K4BaV2S8 (Ibam): theory against experiment

### Volume
| source | value | notes |
|---|---|---|
| r²SCAN+rVV10 | 26.78 Å³/atom | calculated |
| measured | 27.10 Å³/atom | 153 K, diffraction |